NaAgS (space group Pnma) | HSE06+D3(BJ) | theoretical band-gap energy 1.06 eV
RuV4TaO12 (space group Cmmm) | DFT-PBE | E_f -2.27 eV atom⁻¹
Sr2SnTiO6 (space group I4/m) | DFT-PBEsol | E_f -2.78 eV atom⁻¹
Li2ZnSnSe4 (space group I-4), +2% biaxial strain in the (001) plane | PET-MAD-S 1.6 (machine-learned potential) | volume 25.2 A^3/atom; vs experiment: unstrained Li2ZnSnSe4 (Pc): volume = 24.45 Å³/atom (296 K, diffraction)
Ir11Ni (space group P-6m2), -1.2% axial strain in the [1-100] direction | r2SCAN+SOC | theoretical band-gap energy 0.00 eV
ordered Zr0.5Ti0.5O2 (space group P-4m2), under 12 GPa | DFT-PBEsol (remark: without LO-TO splitting) | highest-frequency Γ mode without LO–TO splitting 713 cm^-1; vs experiment: Zr0.5Ti0.5O2 (alloy, Pbcn) at ambient pressure: highest zone-centre phonon = 799 cm⁻¹ (Raman spectroscopy)
GaLuO3 (space group R3), on the lattice of GaScO3 | DFT-PBEsol (remark: doubtful) | mean distance d_avg of the 6 nearest atoms from the Lu site 2.186 Å
TiWO5 (space group I4mm) | vdW-DF-cx | E_f -2.48 eV atom⁻¹
Fe2CoNi (space group Pmmm), +0.5% axial strain in the [010] direction | MACE-MPA-0 (machine-learned potential) | volume 11.5 A^3/atom
hexagonal Laves phase YOs2 | DFT-r2SCAN | volume 17.9 A^3/atom
Fe3PtNi4 (space group R-3m), +0.75% biaxial strain in the (0001) plane | MACE-MPA-0 (machine-learned potential) | E_strained − E_unstrained 1.477 meV atom⁻¹ | average in-plane stress (tensile positive) 2.563 GPa
manganese orthosilicate (space group Fd-3m), using the Co2SiO4 cell parameters | DFT (LDA) | net magnetization 1.25 μ_B/atom
ordered GaTe0.5S0.5 (space group R-3m) | DFT-r2SCAN | volume 21.4 A^3/atom
silver indium telluride (space group R-3m) | r2SCAN+SOC | density of electronic states g(E) within roughly 0.2 eV on either side of the Fermi level 0.450 states/eV per atom | mean Fermi speed 5.137 10⁵ m/s
strontium zirconate (space group Cmcm) | DFT (LDA) | theoretical Eg^dir 3.541 eV
TeSe (space group P4/mmm) | PET-OMAD-S (machine-learned potential) | lowest optical-branch frequency at the BZ center (negative for an imaginary mode) 94.69 cm^-1
ordered MoTe1.5S0.5, sheet | DFT-PBEsol | theoretical band-gap energy 1.11 eV
Ru4Ir (space group P-3m1), -1.5% uniaxial strain along [0001] | CHGNet 0.3.0 (machine-learned potential) | E_strained − E_unstrained 2.364 meV atom⁻¹ | σ_uniaxial (tensile > 0) -3.534 GPa
SrPbNb2O6 (space group P4/mmm), biaxially strained by +2% in the (001) plane | DFT-PBE | strain along the (001) plane normal -1.274 %
4H-zinc sulfide (space group P6_3mc) | DFT (LDA) (remark: without LO-TO splitting) | highest-frequency Γ mode without LO–TO splitting 370 cm^-1; vs experiment: ZnS (F-43m): highest zone-centre phonon = 277 cm⁻¹ (Raman scattering at room temperature)
copper(I) bromide-IV | DFT-r2SCAN | theoretical band-gap energy 1.38 eV; vs experiment: CuBr (phase not stated): band gap = 3.07 eV (low temperature, exciton energy plus binding energy, exciton spectroscopy)
CuBiO2 (space group P3m1) | PBE0 | theoretical Eg^dir 2.933 eV
ordered AgHgCl1.5Br0.5 (space group Pmm2) | MACE-MPA-0 (machine-learned potential) (remark: doubtful: it relaxed to a cell whose proportions differ from the given one's by over 8%) | volume 29.5 A^3/atom
tungsten sulfoselenide (space group P-6m2), biaxially strained by +2.4% in the (0001) plane | HSE06@PBE | theoretical band-gap energy 0.92 eV; vs experiment: WSeS (P3m1): optical gap = 1.9 eV (film, 1 layer, 0 K, photoluminescence)
Heusler TiFe2Sn (space group Fm-3m) | DFT-PBE | volume 13.7 A^3/atom; vs experiment: volume = 14.01 Å³/atom (diffraction)
NbMo2 (space group P-3m1), biaxially strained by +1.2% in the (0001) plane | DFT-r2SCAN | lattice parameter a 4.557 Å | c 2.754 Å | crystallographic density Dx 9.546 g/cm³ | average nearest-neighbor distance ⟨dNN⟩ 2.754 Å | minimum first-shell distance around Mo 2.754 Å | longest Mo–X distance (X = first-shell neighbor) 2.793 Å
FeCoP2O8 (space group P2_1/m) | PBE+U | E_f -2.21 eV atom⁻¹
SnPbSe2 (space group R-3m) | DFT-r2SCAN | E_f -0.54 eV atom⁻¹
rubidium hexafluoroarsenate (space group R-3), using the KAsF6 cell parameters | DFT-PBE | average nearest-neighbor distance ⟨dNN⟩ 1.930 Å | mean distance d_avg of the 12 nearest atoms from the Rb site 3.017 Å
Ag2MnGeTe4 (space group I-42m) | DFT-PBE (remark: not the ground state) | density of electronic states g(E) within roughly 0.2 eV on either side of the Fermi level 0.314 states/eV per atom | spin polarisation near the Fermi level 31.98 % | maximum atom-resolved spin moment 4.474 μ_B
wurtzite InAs (space group P63mc), on the lattice of InP | PET-MAD-S 1.6 (machine-learned potential) | Hill-averaged shear modulus GH 21.64 GPa | Young's modulus E in the Hill approximation 59.94 GPa | c11 117.7 GPa | c12 77.67 GPa | c13 61.73 GPa | c33 144.9 GPa; vs experiment: unstrained InAs (F-43m): shear modulus = 28 GPa, Young's modulus = 74 GPa
ordered Hf0.5Zr0.5O2 (space group I4_1/a) | DFT-PBEsol | volume 11.0 A^3/atom